Computed values

BaSrF4 (space group R-3m), K substituting for Ba, 1 in 4; DFT (PBE); largest spin moment on one atom 0.109 μB
ilmenite-type manganese metagermanate; DFT (PBEsol); largest spin moment on one atom 4.377 μB; vs expt.: ordered moment 4.6 μB (for Mn, 4.2 K, time-of-flight neutron powder diffraction)
spinel Sn3N4 (space group Fd-3m), neutral Sn vacancy (6-fold site), 28-atom cell; r2SCAN meta-GGA (remark: doubtful); largest spin moment on one atom 0.547 μB
CdCl2-type NiI2 (space group R-3m); rev-vdW-DF2 (remark: not the ground state); largest spin moment on one atom 1.198 μB; vs expt.: ordered moment 1.6 μB (for Ni, at 4.2 K)
V2CoNiSiGe (space group I212121, #24); RPBE; largest spin moment on one atom 0.423 μB
chromic fluoride (CrF3) (space group R-3c, #167), (10-10) facet, 5.7 Å thick layer; DFT (PBEsol); largest spin moment on one atom 2.210 μB
CoC2N2S2 (space group C2/m), sheet, 1 layer; DFT (PBE); largest spin moment on one atom 0.800 μB
rutile-type vanadium difluoride, (001) facet, 8.2 Å thick layer; DFT (PBE); largest spin moment on one atom 2.648 μB
chromium thiobromide (CrSBr) (space group Pmmn, #59), two-dimensional crystal, 1-layer-thick film; rev-vdW-DF2; largest spin moment on one atom 2.884 μB
cubic barium manganese trioxide; WC; largest spin moment on one atom 2.457 μB; vs expt.: BaMnO3 (hexagonal, P63/mmc): ordered moment 3 μB (for Mn, 1.8 K)
ordered Ga0.5Al0.5As (space group P3m1, #156), neutral arsenic vacancy (V_As) (site 4 of 6), supercell size: 48 atoms; r2SCAN meta-GGA; largest spin moment on one atom 0.068 μB
CoNiTi2O6 (space group R3, #146); BLYP (remark: not the ground state); largest spin moment on one atom 2.494 μB
EuCl2 (space group Fm-3m); DFT (PBE); largest spin moment on one atom 6.835 μB
ordered TiTa0.5Nb0.5O4 (space group Immm, #71); DFT (PBEsol); largest spin moment on one atom 0.270 μB; energy of mixing from TiTaO4 and TiNbO4 in the Cmmm structure -2.315 meV/atom
EuAg4Au (space group Cmmm, #65); r2SCAN meta-GGA; largest spin moment on one atom 6.571 μB
WVS3Se (space group P3m1); HSE06 hybrid DFT; largest spin moment on one atom 1.044 μB
tolbachite (copper dichloride); PBE+D3(BJ); largest spin moment on one atom 0.516 μB; vs expt.: ordered moment 0.5 μB (for Cu, at 2 K, by neutron diffraction, on a powder)
vanadium oxymonochloride (VOCl) (space group Pmmn, #59), ε_biaxial = +1.5%, strain plane (001); r2SCAN+D3(BJ); largest spin moment on one atom 1.543 μB; vs expt.: VOCl (Pmmn): ordered moment 1.3 μB (for V, roughly, at 2 K, by neutron diffraction, on a powder)
olivine lithium manganese arsenate; r2SCAN meta-GGA (remark: not the ground state); largest spin moment on one atom 4.202 μB
4H-stannic sulfide (space group P63mc, #186), phosphorus-on-sulfur substitution (P_S) (site 2 of 2), 1 of 16 replaced; PBE+D3(BJ); largest spin moment on one atom 0.203 μB
manganic chloride (MnCl3) (space group P3212, #153); DFT (PBE) (remark: not the ground state); largest spin moment on one atom 3.620 μB
Y3Sc2InN6 (space group P2/m, #10), neutral yttrium vacancy (V_Y) (site 1 of 2), supercell size: 24 atoms; r2SCAN meta-GGA; largest spin moment on one atom 0.369 μB
Na6Mn2C2AsPO14 (space group Pm, #6); r2SCAN meta-GGA; largest spin moment on one atom 4.556 μB; energy of mixing from Na3MnCPO7 and Na3MnCAsO7 in the P21/m structure 2.132 meV/atom
GeCrTe3 (space group R-3, #148); HSE06 hybrid DFT; largest spin moment on one atom 3.359 μB; vs expt.: ordered moment 3 μB (layered van der Waals crystal, ferromagnetic, single crystal, for Cr, 10 K, magnetization)